SrCu3O4 in Cmmm
functional: PBEsol+SOC
net magnetic moment μ: 0.05 μ_B/atom

HfV2O4 in Imma
functional: optPBE-vdW
net magnetic moment μ: 0.00 μ_B/atom

Heusler FeCo2Ge in Fm-3m
functional: DFT-LDA
net magnetic moment μ: 1.20 μ_B/atom
expt.: saturation moment per atom 1.525 μB (polycrystal, magnetometry)

V2MoS5Te in P3m1, on the lattice of W2MoS5Te
functional: DFT-LDA
net magnetic moment μ: 0.15 μ_B/atom

VGeO4 in I-4
functional: GGA-PBEsol
net magnetic moment μ: 0.17 μ_B/atom

TaRuO4 in Cmmm
functional: AM05
net magnetic moment μ: 0.00 μ_B/atom

CoAu5 in Cmmm
functional: BLYP
remark: not the ground state
net magnetic moment μ: 0.30 μ_B/atom

Co4Ir2Ni3 in C2/m
functional: r²SCAN
net magnetic moment μ: 1.29 μ_B/atom

Sr2MnO3 in Immm, on the lattice of Sr2CuO3
functional: GGA-PBEsol
net magnetic moment μ: 0.55 μ_B/atom

Nb2FeMn in Fm-3m
functional: PBEsol+SOC
net magnetic moment μ: 0.24 μ_B/atom

ordered Ti2CoAl1.5Ga1.5 in I4/mmm
functional: r²SCAN+rVV10
net magnetic moment μ: 0.11 μ_B/atom

PtNi in R-3m, -0.5% biaxial strain in the (11-20) plane
functional: r²SCAN+rVV10
net magnetic moment μ: 0.56 μ_B/atom
expt.: unstrained Ni0.5Pt0.5 (alloy, Fm-3m): saturation moment per atom 0.22 μB (average moment per atom)

Ba2SrRuO6 in I4/m, -1.5% biaxial strain in the (001) plane, other dimensions held
functional: GGA-PBEsol
remark: not the ground state
net magnetic moment μ: 0.20 μ_B/atom

MnFe2Co3 in P4/mmm
functional: vdW-DF-C09
net magnetic moment μ: 2.23 μ_B/atom

HfMn3P2 in I4mm
functional: HSE
net magnetic moment μ: 1.90 μ_B/atom

ordered Zr0.5Ti0.5Zn2 in F-43m, +2.25% biaxial strain in the (001) plane
functional: rVV10
net magnetic moment μ: 0.34 μ_B/atom